DFT results

When PbHfGe2 (No. 115) is calculated with DFT-PBEsol, the formation energy per atom is 0.44 eV per atom.
When In2B3Sb5 (No. 160) is calculated with PET-OMat-S (machine-learned potential), the formation energy per atom is 0.39 eV per atom.
We ran PBE+D3(BJ) on ordered Ti0.5Hf0.5SeTe (No. 6) and found that its formation energy per atom is -0.98 eV per atom.
In the lab, CaLi2 (P63/mmc) shows a formation enthalpy of -8.099 kJ/mol, or -0.02798 eV/atom (solution calorimetry in liquid Al). When CaLi2 (No. 227) is calculated with vdW-DF-cx, the formation energy per atom is -0.03 eV per atom.
In the lab, TaLiO3 (hexagonal, R3c) shows a formation enthalpy of -1419.2 kJ/mol (298 K). We ran MACE-MPA-0 (machine-learned potential) on TaLiO3 (No. 146) (R3 atomic arrangement with 61% mixed pairs) and found that its formation energy per atom is -2.74 eV per atom.
We ran DFT-r2SCAN on Sn2Ru (No. 140) and found that its formation energy per atom is -0.11 eV per atom.
We ran DFT-PBEsol on ZnPbSeTe (No. 156) and found that its formation energy per atom is -0.32 eV per atom.
We ran DFT-PBE on Ti2HfSr3O9 (No. 123) (remark: doubtful: it includes the strain energy of another functional's geometry) and found that its formation energy per atom is -3.15 eV per atom.
We ran PET-OMat-S (machine-learned potential) on Sn4NiAu3 (No. 10) and found that its formation energy per atom is -0.20 eV per atom.
We ran DFT-r2SCAN on Co2TaTi (No. 123) (remark: doubtful: it includes the strain energy of another functional's geometry) and found that its formation energy per atom is -0.18 eV per atom.
When Ga8N5P3 (No. 156) is calculated with DFT-PBE, the formation energy per atom is -0.22 eV per atom.
We ran DFT-PBEsol on Ti3Mn3InP (Amm2) and found that its formation energy per atom is -0.28 eV per atom.
We ran revPBE on CuBaOF (No. 129) and found that its formation energy per atom is -2.08 eV per atom.
When BC2N (No. 17) is calculated with rSCAN (remark: doubtful: it includes the strain energy of another functional's geometry), the formation energy per atom is -0.23 eV per atom.
When Ag6Au5Sb3 (No. 156) is calculated with DFT-PBEsol, the formation energy per atom is 0.13 eV per atom.
We ran DFT-PBEsol on Fe2GeN4 (Fd-3m) and found that its formation energy per atom is -0.07 eV per atom.